{"compound": "D019 MoCo₃", "method": "AM05", "near-Fermi-level density of states (DOS, window half-width ≈ 0.2 eV) [states/eV per atom]": 0.830, "spin polarisation near the Fermi level [%]": -8.46, "maximum local spin moment [μB]": 0.344}
{"compound": "NbMoS₃Se", "space_group": "P3m1, trigonal", "method": "PBE+D3(BJ)", "ΔEf [eV atom⁻¹]": -1.0}
{"compound": "L12 LuAl₃", "system": "under biaxial strain of +2% in the (001) plane, other dimensions fixed", "method": "DFT-PBEsol", "remark": "doubtful", "average Fermi velocity [10⁵ m/s]": 6.733}
{"compound": "Fe₃Pt₃Pd₂Ni₄", "space_group": "Pmm2, orthorhombic", "method": "DFT-PBE", "ΔEf [eV atom⁻¹]": -0.1}
{"compound": "HfSnTe4", "space_group": "Imma", "method": "DFT-PBE", "remark": "doubtful: it includes the strain energy of another functional's geometry", "ΔEf [eV atom⁻¹]": -0.4}
{"compound": "NiAl₄", "space_group": "C2/m, monoclinic", "system": "P = 5 GPa", "method": "DFT (LDA)", "volume [Å³ per atom]": 14}
{"compound": "MgPbZnS₃", "space_group": "Imm2, orthorhombic", "method": "GLLB-SC", "CBM effective mass [m0]": 0.39}
{"compound": "cubic CsSnI₃", "method": "PBEsol+D3(BJ)", "volume [Å³ per atom]": 44, "lab value": "CsSnI3 (Pnma): volume 43.59 Å³/atom (300 K, diffraction)"}